Computed values

Calculations on Sr2GeI6 (R-3m, no. 166) with HSE06+D3(BJ) (remark: without LO-TO splitting) yield a highest-frequency Γ mode without LO–TO splitting of 178 cm^-1. With r2SCAN+D3(BJ), we obtain for Ga4Te3Se (P3m1) (remark: without LO-TO splitting) a highest-frequency Γ mode without LO–TO splitting of 294 cm^-1. Calculations on Ti3N (P6322) with GGA-PBEsol (remark: without LO-TO splitting) yield a highest-frequency Γ mode without LO–TO splitting of 601 cm^-1. Calculations on MgAl2Se4 spinel with GGA-PBEsol (remark: without LO-TO splitting) yield a highest-frequency Γ mode without LO–TO splitting of 368 cm^-1. In the lab, CdS (F-43m) shows a highest zone-centre phonon of 246 cm⁻¹ (film, 4.1 nm, 100 K, in situ resonant Raman). With r²SCAN, we obtain for wurtzite cadmium sulphide (shear strain of +1.5% between the [0001] and [1-100] directions) (remark: without LO-TO splitting) a highest-frequency Γ mode without LO–TO splitting of 297 cm^-1. With MACE-MPA-0 (machine-learned potential), we obtain for Hf2NbIn (P4/mmm, no. 123) (remark: without LO-TO splitting) a highest-frequency Γ mode without LO–TO splitting of 162 cm^-1. With HSE06, we obtain for Sr2NiCuSb2 (P-6m2) (-1.2% biaxial strain in the (0001) plane) (remark: without LO-TO splitting) a highest-frequency Γ mode without LO–TO splitting of 217 cm^-1. With GGA-PBEsol, we obtain for Mg2CuGaSe4 (I-42m) (+2.4% uniaxial strain along [110], other dimensions held) (remark: without LO-TO splitting) a highest-frequency Γ mode without LO–TO splitting of 290 cm^-1. Calculations on Cu3BiTe4 (C2/m, no. 12) with PET-OMAD-S (machine-learned potential) (remark: without LO-TO splitting) yield a highest-frequency Γ mode without LO–TO splitting of 212 cm^-1. With r²SCAN, we obtain for CsPbBr3 (I4/mcm) (+1.6% biaxial strain in the (110) plane, other dimensions held) (remark: without LO-TO splitting) a highest-frequency Γ mode without LO–TO splitting of 150 cm^-1. With GGA-PBEsol, we obtain for MgCdZn2Te4 (P-4m2, no. 115) (remark: without LO-TO splitting) a highest-frequency Γ mode without LO–TO splitting of 282 cm^-1. With HSE06, we obtain for 211 MAX phase Ta2AlC (-3% (11-20) biaxial strain, out-of-plane dimension fixed) (remark: without LO-TO splitting) a highest-frequency Γ mode without LO–TO splitting of 753 cm^-1. Experimentally, Li2O (Fm-3m) has a highest zone-centre phonon of 520 cm⁻¹ (antifluorite, powder, Raman spectroscopy). With r²SCAN, we obtain for antifluorite lithium oxide (remark: without LO-TO splitting) a highest-frequency Γ mode without LO–TO splitting of 548 cm^-1. Calculations on stannite Ag2CdSnS4 with GGA-PBEsol (remark: without LO-TO splitting) yield a highest-frequency Γ mode without LO–TO splitting of 328 cm^-1. Calculations on ScIn2N3 (P-3m1, no. 164) with GGA-PBEsol (remark: without LO-TO splitting) yield a highest-frequency Γ mode without LO–TO splitting of 585 cm^-1. With SOGGA11, we obtain for thallium tantalum selenide (Tl3TaSe4) (I-43m, no. 217) (remark: without LO-TO splitting) a highest-frequency Γ mode without LO–TO splitting of 269 cm^-1. With PET-OMAD-S (machine-learned potential), we obtain for V6CN2 (P312, no. 149) (remark: without LO-TO splitting) a highest-frequency Γ mode without LO–TO splitting of 727 cm^-1. With GGA-PBEsol, we obtain for Mn2FeCoAl8 (I4/mmm, no. 139) (remark: without LO-TO splitting) a highest-frequency Γ mode without LO–TO splitting of 440 cm^-1. With r2SCAN+D3(BJ), we obtain for Rb2SrSnS4 (I-42m, no. 121) (remark: without LO-TO splitting) a highest-frequency Γ mode without LO–TO splitting of 331 cm^-1. Calculations on ordered Zr0.5Ti0.5Si (P2_1/m, no. 11) with GGA-PBEsol (remark: without LO-TO splitting) yield a highest-frequency Γ mode without LO–TO splitting of 428 cm^-1. With GGA-PBEsol, we obtain for CaMgSi2N4 (I-4, no. 82) (remark: without LO-TO splitting) a highest-frequency Γ mode without LO–TO splitting of 881 cm^-1. With MACE-MPA-0 (machine-learned potential), we obtain for HfRuIrAl (F-43m, no. 216) (uniaxial [111] strain of +2%, laterally clamped) (remark: without LO-TO splitting) a highest-frequency Γ mode without LO–TO splitting of 281 cm^-1. With GFN1-xTB (tight binding), we obtain for Ga2AlBP4 (Amm2, no. 38) (remark: without LO-TO splitting) a highest-frequency Γ mode without LO–TO splitting of 499 cm^-1. As measured, AlN (F-43m) has a highest zone-centre phonon of 646 cm⁻¹ (film, infrared spectroscopic ellipsometry). With GGA-PBEsol, we obtain for cubic aluminum nitride (F-43m, no. 216) (+1.5% (001) biaxial strain) (remark: without LO-TO splitting) a highest-frequency Γ mode without LO–TO splitting of 644 cm^-1.